First-principles data

Q: What does MACE-MPA-0 (machine-learned potential) give for indium aluminum nitride (In2AlN3) (space group I-4m2)?
A: The shear modulus (VRH average) is 60.96 GPa, the Young's modulus E in the Hill approximation is 159.2 GPa, the C11 is 233.1 GPa, the C12 is 53.77 GPa, the C13 is 115.9 GPa and the C33 is 196.8 GPa.

As measured, CaTiO3 (orthorhombic perovskite, Pnma) has a smallest direct gap of 3.5 eV (Gamma-Gamma, approximate).
Q: What does PBE+U give for cubic calcium titanium trioxide?
A: The theoretical minimum direct band gap is 2.724 eV.

Task: estimate the vdW-DF-C09 result for D03 GaFe3 (space group Fm-3m).
Answer: theoretical band-gap energy 0.0 eV

Task: estimate the DFT (r2SCAN) result for Sb (space group P63/mmc).
Answer: electronic density of states near the Fermi level (within about 0.2 eV) 0.642 states/eV per atom and Fermi velocity averaged over the Fermi surface 11.46 10⁵ m/s

Task: estimate the DFT (LDA) result for the Co-Cu compound Co3Cu5 (space group P2/m).
Answer: electronic density of states near the Fermi level (within about 0.2 eV) 0.861 states/eV per atom, spin polarization around the Fermi energy -58.73 % and maximum spin magnetic moment on a single atom 1.619 μB

Experimentally, SrCu2O2 (I41/amd) has an optical gap of 3.34 eV (at an unstated temperature, by spectroscopic ellipsometry, on a polycrystal).
Q: What does DFT (LDA) give for strontium copper oxide (SrCu2O2) (space group I41/amd) ((001)-plane biaxial strain: +1%)?
A: The theoretical minimum direct band gap is 1.762 eV.

Task: estimate the DFT (PBEsol) result for GeSi2 (space group I-4m2).
Answer: softest optical mode frequency at q = 0 (negative if unstable) 92.89 cm^-1

Q: What does PBE+D3(BJ) give for W3TaS7Se (space group P3m1) ((0001)-plane biaxial strain: -3%)?
A: The strain perpendicular to the (0001) plane is 0.926 %.

Task: estimate the revPBE result for sodium tin nitride (NaSnN) (space group P63mc) (uniaxial strain ∥ [0001]: -1%).
Answer: E_strain 0.579 meV per atom and applied uniaxial stress (σ > 0 for tension) -0.808 GPa

Task: estimate the SevenNet-l3i5 (machine-learned potential) result for Sn2AlBiO6 (space group Fm-3m).
Answer: enthalpy of formation -1.3 eV atom⁻¹

Task: estimate the DFT (PBE) result for indium gallium phosphide (In3GaP4) (space group Cm) (+1% biaxial strain parallel to (100), zero out-of-plane strain).
Answer: effective mass of electrons 0.05 m0

In the lab, CdS (P63mc) shows a band gap of 2.5 eV (wurtzite, bulk).
Task: estimate the HSE06@PBE result for wurtzite cadmium monosulfide.
Answer: theoretical band-gap energy 2.0 eV